With DFT-PBEsol, we obtain for Ta6WGe7 (C2/m) a cell volume per atom of 17.2 Å3/atom. With PW91, we obtain for B1 HfC (-1% biaxial strain in the (001) plane) a cell volume per atom of 12.4 Å3/atom. With DFT-PBE, we obtain for cubic Ba2BiTaO6 (Fm-3m, no. 225) a cell volume per atom of 16.3 Å3/atom. With DFT (LDA), we obtain for LiPtGa2 (Fm-3m) a cell volume per atom of 13.7 Å3/atom. In the lab, it shows a volume of 13.87 Å³/atom (diffraction). Calculations on simple cubic Si (at 5 GPa) with DFT-PBE yield a cell volume per atom of 15.5 Å3/atom. In the lab, Si (Fd-3m) at ambient pressure shows a volume of 20.02 Å³/atom (diffraction). With SevenNet-l3i5 (machine-learned potential), we obtain for HfGe2SiO8 (Pmmm) a cell volume per atom of 10.2 Å3/atom. With PBE+D3, we obtain for RbAsF6 (R-3, no. 148) (remark: doubtful: this method may have relaxed the cell to another structure than the given one) a cell volume per atom of 16.3 Å3/atom. Calculations on In2SeS (P-6m2, no. 187) (P-6m2 order with 0% unlike pairs) with PET-OMat-S+D3(BJ) (machine-learned potential) yield a cell volume per atom of 27.9 Å3/atom. Calculations on In2GaAlS6 (P-6m2, no. 187) with SevenNet-0 (machine-learned potential) yield a cell volume per atom of 21.6 Å3/atom. Calculations on TaNbN2 (P-6) with DFT-PBEsol yield a cell volume per atom of 11.2 Å3/atom. With DFT-r2SCAN, we obtain for Re2AgGa (P4/mmm, no. 123) a cell volume per atom of 14.9 Å3/atom. Calculations on zinc-blende InP (F-43m) (+3% biaxial strain in the (001) plane) with RPBE yield a cell volume per atom of 28.0 Å3/atom. In the lab, unstrained InP (F-43m) shows a volume of 25.27 Å³/atom (diffraction). Calculations on Fe9PtPdNi (Amm2, no. 38) with EAM (force field) yield a cell volume per atom of 12.1 Å3/atom. With DFT-PBEsol, we obtain for GeTiO4 (P-3m1, no. 164) a cell volume per atom of 22.9 Å3/atom. Calculations on SrZrO3 (Imma, no. 74) with PET-OMat-S (machine-learned potential) yield a cell volume per atom of 14.2 Å3/atom. Experiment gives SrZrO3 (Pnma) a volume of 13.79 Å³/atom (diffraction). With SevenNet-0 (machine-learned potential), we obtain for PbTaTe3 (P6_3/mmc, no. 194) (at 2 GPa) (remark: doubtful: it relaxed to a cell whose proportions differ from the given one's by over 8%) a cell volume per atom of 29.0 Å3/atom. With DFT-r2SCAN, we obtain for Hf2NbNiSi4 (Pm, no. 6) a cell volume per atom of 15.7 Å3/atom. Calculations on Au4Cu (R-3m, no. 166) with RPBE yield a cell volume per atom of 17.7 Å3/atom. Calculations on Ba10InAl10Bi (Pmm2, no. 25) (+0.8% biaxial strain in the (001) plane) with DFT-PBEsol yield a cell volume per atom of 31.6 Å3/atom. With PBE+D3, we obtain for Sn (Pm-3m) a cell volume per atom of 29.6 Å3/atom. Measurements on Sn (I41/amd) find a volume of 27.06 Å³/atom (298 K, diffraction). Calculations on W3AlC2 (P6_3/mmc, no. 194) (+1.5% biaxial strain in the (0001) plane) with DFT (LDA) yield a cell volume per atom of 12.3 Å3/atom. With DFT-PBEsol, we obtain for TiSiO4 (I-4, no. 82) a cell volume per atom of 20.6 Å3/atom. With DFT (LDA), we obtain for cubic MoF6 (Im-3m, no. 229) a cell volume per atom of 16.6 Å3/atom. Measurements on MoF6 (Pnma) find a volume of 14.21 Å³/atom (diffraction). With DFT (LDA), we obtain for TiMoAl6 (P4/mmm, no. 123) (+2% uniaxial strain along [001]) a cell volume per atom of 14.7 Å3/atom. With PET-MAD-S 1.6+D3(BJ) (machine-learned potential), we obtain for MoSSe (P-6m2, no. 187) a cell volume per atom of 19.1 Å3/atom. With PET-OMAD-S (machine-learned potential), we obtain for TaSiC2 (P3m1, no. 156) (-0.5% biaxial strain in the (0001) plane) a cell volume per atom of 12.1 Å3/atom. With DFT (LDA), we obtain for B2NP (P-6m2, no. 187) (at 6 GPa) a cell volume per atom of 11.1 Å3/atom. Calculations on kesterite-type Cu2HgSnS4 with DFT-PBE yield a cell volume per atom of 22.0 Å3/atom. With MACE-MPA-0 (machine-learned potential), we obtain for TaNb2CN2 (C2/m, no. 12) (at 12 GPa) a cell volume per atom of 10.7 Å3/atom. With rev-vdW-DF2, we obtain for BN (Fmm2, no. 42) (+2.4% biaxial strain in the (010) plane) a cell volume per atom of 9.4 Å3/atom. In the lab, unstrained BN (F-43m) shows a volume of 5.91 Å³/atom (diffraction). With DFT (LDA), we obtain for Li2I3 (R-3c, no. 167) a cell volume per atom of 27.5 Å3/atom. Calculations on TaNbSe5 (I4mm, no. 107) with DFT-PBEsol yield a cell volume per atom of 38.9 Å3/atom.